First-principles data

## KCoHf2F11 (space group C2/m, #12)
PBE+U results
formation enthalpy: -3.69 eV per atom

## Ni3Cu3Sn2 (space group R-3m, #166)
DFT (PBEsol) results
formation enthalpy: -0.09 eV per atom

## In3GaTe4 (space group P3m1)
PET-OMAD-S+D3(BJ) (machine-learned potential) results
formation enthalpy: -0.21 eV per atom

## InGa5Al2Sb8 (space group Cm, #8)
DFT (PBEsol) results
formation enthalpy: -0.09 eV per atom

## Au3Cu3Sn5Bi (space group P3m1)
MACE-MPA-0 (machine-learned potential) results
formation enthalpy: -0.08 eV per atom

## TiSSe (space group P3m1, #156)
PET-MAD-S 1.6 (machine-learned potential) results
remark: doubtful: it includes the strain energy of another functional's geometry
formation enthalpy: -1.40 eV per atom

## AlB2-type scandium diboride
WC results
formation enthalpy: -0.89 eV per atom
experiment: formation enthalpy = -307 kJ/mol (298 K, solute-solvent drop calorimetry)

## La2GaAlO6 (space group P4/mmm, #123)
DFT-LDA results
formation enthalpy: -3.42 eV per atom